NiMn$_2$Ge (I4/mmm, #139) by r2SCAN -> ΔH$_f$ -0.20 eV atom⁻¹
Mn2CoAl3 (C2/m) by r2SCAN -> mean atomic volume 13.0 Å3/atom
Mg$_2$SrO$_3$ (Immm, #71) by r2SCAN -> mean atomic volume 12.2 Å3/atom
AuBaF$_6$ (C2/m, #12) by r²SCAN+rVV10 -> ΔH$_f$ -2.34 eV atom⁻¹
PaRbN$_2$ (R$\bar{3}$m, #166), (10$\bar{1}$4) surface plane by r2SCAN -> surface formation energy 0.63 J m⁻²
NbWFe4 (P63mc), (20-23) surface by PBEsol -> surface formation energy 3.50 J m⁻²
sodium iodide (NaI) (P6$_3$/mmc, #194) by diffusion Monte Carlo on cohesion (with LDA's fixed nodes, against r²SCAN) -> cohesive energy correction ΔE$_{coh}$ from diffusion quantum Monte Carlo 0.07 eV atom⁻¹
CaF2 (P42/mnm) by r2SCAN -> volumetric mass density 2.73 g cm⁻³, E$_{hull}$ (compound itself excluded from the hull) 83 meV/atom, cohesive energy per atom 5.44 eV atom⁻¹; vs experimental value: CaF2 (CaF2 type, Fm-3m): density = 3.18 g/cm³; CaF2 (Fm-3m): cohesive energy = 370.6 kcal/mol
silver difluoride (AgF$_2$) (P4$_1$2$_1$2, #92) by r2SCAN -> ΔH$_f$ -1.32 eV atom⁻¹; vs experimental value: AgF2 (Pbca): formation enthalpy = -347.3 kJ/mol, or -1.1997 eV/atom (298 K)
Cr$_5$La$_5$O$_{14}$ (C2/c, #15) by HSE06 -> total magnetic moment per atom 0.00 μB/atom
ditungsten pentoxide (W$_2$O$_5$) (C2/c, #15), transition: Néel by HSE06 fit to orders -> mean-field Néel temperature T_N from HSE06 energy mapping 322 K, θ$_{CW}$ (HSE06, fit to magnetic configurations) -105 K, magnon bandwidth from HSE06 energy mapping 215 meV, spin-wave speed c from a spin model fitted to HSE06 energies of magnetic orderings 63.9 km/s
Na2CdZrO4 (P2/c) by DD-RSH-CAM with spin-orbit coupling -> calculated difference between the lowest direct and fundamental band gaps (E$_{dir}$ − E$_g$) in DD-RSH-CAM 0.00 eV
AuCuGeSe$_3$ (Fdd2, #43) by r²SCAN+rVV10 -> total magnetic moment per atom 0.00 μB/atom
Y6CrTe2 (P-62m), (11-20) surface by r2SCAN -> surface formation energy 0.86 J m⁻²
VSn$_2$O$_6$ (P2$_1$, #4) by r²SCAN+U+rVV10 -> total magnetic moment per atom 0.00 μB/atom
CoFeP (P$\bar{6}$2m, #189), (10$\bar{1}$0) surface plane by r2SCAN -> work function Φ 4.54 eV
Ta$_3$SiBi$_2$ (Cm, #8) by r²SCAN+rVV10 -> mean atomic volume 23.0 Å3/atom
MnCoIr2 (C2/m) by r2SCAN -> volumetric mass density 15.58 g cm⁻³, E$_{hull}$ (compound itself excluded from the hull) 84 meV/atom, cohesive energy per atom 5.71 eV atom⁻¹, N(E$_F$) 0.83 per eV per atom
strontium yttrate (SrY$_2$O$_4$) (P$\bar{6}$, #174) by r2SCAN -> total magnetic moment per atom 0.00 μB/atom
Heusler InFeCo$_2$ (Fm$\bar{3}$m, #225) by r2SCAN -> mean atomic volume 13.1 Å3/atom; vs experimental value: volume = 11.67 Å³/atom (diffraction)
In$_6$B (Pmmn, #59) by r2SCAN -> volumetric mass density 6.97 g cm⁻³, cohesive energy per atom 2.88 eV atom⁻¹, N(E$_F$) 0.37 per eV per atom
CuBa$_2$Se$_3$ (P4/nmm, #129) by HSE06 -> ΔH$_f$ -1.58 eV atom⁻¹
Bi$_3$InMnSc (P3m1, #156) by r²SCAN+rVV10 -> ΔH$_f$ -0.29 eV atom⁻¹
GaMoLa (Pmmn, #59) by r2SCAN (remark: the magnetic order is undecided) -> total magnetic moment per atom 0.03 μB/atom
AlMn$_8$Ti$_6$Hf (Pm$\bar{3}$m, #221) by r2SCAN -> mean atomic volume 14.9 Å3/atom
SrMnWO6 (P312) by PET-OMat, harmonic, on a structure that the potential relaxed and DFT didn't -> MLIP-predicted lowest ω$_{opt}$(Γ) (< 0 if imaginary) 112 1/cm, highest Γ-point phonon frequency without LO-TO splitting (machine-learning potential) 756 1/cm, lowest cell-doubling zone-boundary phonon frequency (MLIP, imaginary modes shown as negative) 49 1/cm, MLIP minimum phonon frequency ω$_{min}$ (negative if imaginary, otherwise 0) 0 1/cm, maximum phonon frequency (machine-learning potential) 761 1/cm, first moment of the normalised phonon DOS from a machine-learned potential 364 1/cm
Co$_3$Sc$_3$Ge$_2$As (P$\bar{6}$2m, #189) by r2SCAN (remark: the magnetic order is undecided) -> total magnetic moment per atom 0.00 μB/atom
V2MoS6 (P63/mmc) by r²SCAN+rVV10 -> E$_{hull}$ (compound itself excluded from the hull) 8 meV/atom, cohesive energy per atom 4.85 eV atom⁻¹, N(E$_F$) 0.10 per eV per atom
Ru2WO7 (P21/c) by r²SCAN+rVV10 -> largest local moment 0.86 μB, magnetisation μ$_{0M}$ 0.00 T, modulus of the electron spin polarization P(E$_F$) 0.00 %
HfNb3Fe8 (P3m1), double counting: fixed, bands: pbesol, kelvin: 600 by PBEsol+DMFT at 600 K with a fixed double counting, paramagnetic -> PM-state E$_{gap}$ (DMFT) 0.0 eV, effective mass enhancement from dynamical mean-field theory 1.94, γ$_{DMFT}$ per f.u. 93.4 mJ/(mol K²), largest dynamically screened local magnetic moment along a single axis in the paramagnetic phase (DMFT) 0.84 μB, largest equal-time local moment along one axis in DMFT 2.01 μB
Fe2O(PO4) (I41md), transition: Néel by r²SCAN+U linear response -> linear-response MFA antiferromagnetic transition temperature T_N 725 K, Weiss temperature from linear-response exchange parameters 302 K, width of the magnon spectrum calculated by linear response 144 meV, magnon velocity v$_m$ calculated by the linear-response method 11.8 km/s
RuTi$_2$O$_7$ (P2$_1$/c, #14) by r²SCAN+rVV10 -> ΔH$_f$ -2.31 eV atom⁻¹